Calculated properties

With DFT (LDA), we obtain for CaN$_{2}$Zr in R$\bar{3}$m, No. 166 a theoretical smallest direct gap of 1.034 eV.
Calculations on perovskite KMgF3 in Pm-3m (+3.38% shear strain between [001] and [110]) with DFT-HSE06 yield a theoretical smallest direct gap of 9.696 eV, an energy relative to the unstrained cell of 2.239 meV/atom and a shear stress of 1.662 GPa.
Experimentally, unstrained SrTa2O6 (orthorhombic, Pnma) has a band gap of 4.4 eV. With DFT-PBEsol, we obtain for SrTa2O6 in C2/m (+3.6% shear strain between [100] and [010]) a theoretical smallest direct gap of 4.116 eV.
Calculations on AgCl$_{2}$K in P$\bar{4}$m2, No. 115 with M05-2X yield a theoretical smallest direct gap of 5.349 eV.
With GW (G0W0@r2SCAN), we obtain for ZnGa4P4S in R3m a theoretical smallest direct gap of 2.575 eV.
With DFT-PBEsol, we obtain for O3-CoNaO$_{2}$ in R$\bar{3}$m, No. 166 (remark: doubtful) a theoretical smallest direct gap of 1.039 eV.
With DFT-HSE06, we obtain for AlO$_{8}$ScTa$_{2}$ in Imm2, No. 44 a theoretical smallest direct gap of 4.400 eV.
Calculations on Cs$_{4}$IP in R$\bar{3}$m, No. 166 with LAK (remark: doubtful: the gap is so narrow that the bands may be crossed or inverted) yield a theoretical smallest direct gap of 0.312 eV.
Calculations on Ca$_{2}$LaSe$_{6}$Ta in R$\bar{3}$, No. 148 with DFT-HSE06 yield a theoretical smallest direct gap of 1.383 eV.
With HSE06+D3(BJ), we obtain for ZnCdAl2Br8 in P1 (on the lattice of ZnCdAl2Cl8) a theoretical smallest direct gap of 4.050 eV.
With TASK, we obtain for MgZrN2 in R-3m (at 5 GPa) a theoretical smallest direct gap of 2.852 eV.
With HSE12, we obtain for MgNa$_{2}$Se$_{4}$Zr in P2/m, No. 10 ((010) plane strained biaxially by +1%) a theoretical smallest direct gap of 1.723 eV.
In experiments on Bi2Se2Te (alloy, R-3m), the band gap is 0.25 eV (ARPES at 10-80 K). With HSE06+D3(BJ), we obtain for skippenite (Bi2Se2Te) in R-3m a theoretical smallest direct gap of 1.060 eV.
Calculations on Li2Ba2PAs in P-6m2 with DFT (LDA) yield a theoretical smallest direct gap of 0.769 eV.
Calculations on As$_{2}$BaHfO$_{8}$ in P$\bar{3}$, No. 147 with DFT-r2SCAN yield a theoretical smallest direct gap of 4.855 eV.
With GAM, we obtain for BeHgZnTe3 in Imm2 a theoretical smallest direct gap of 0.554 eV.
Calculations on InO in I4/mmm (+2% biaxial strain in the (001) plane, other dimensions held) with DFT-HSE06 yield a theoretical smallest direct gap of 1.250 eV.
Calculations on B$_{2}$BrI$_{5}$ in Pm, No. 6 (P = 2 GPa) with r2SCAN+D3(BJ) yield a theoretical smallest direct gap of 2.765 eV.
With MS-B86bl, we obtain for SrCuTeF in P4/nmm a theoretical smallest direct gap of 1.505 eV.
With DFT-HSE06, we obtain for SrZrF6 in P312 a theoretical smallest direct gap of 9.476 eV.
With DFT-HSE06, we obtain for AlBN2 in R3m (+3% biaxial strain in the (0001) plane, other dimensions held) a theoretical smallest direct gap of 5.319 eV.
Calculations on In$_{2}$MgTe$_{4}$ in I$\bar{4}$2m, No. 121 with TASK yield a theoretical smallest direct gap of 1.764 eV.
Calculations on Li$_{5}$O$_{5}$Ta in C2/m, No. 12 with CAM-B3LYP yield a theoretical smallest direct gap of 8.769 eV.
With HISS+SOC, we obtain for double perovskite Ba$_{2}$InO$_{6}$Sb a theoretical smallest direct gap of 4.051 eV.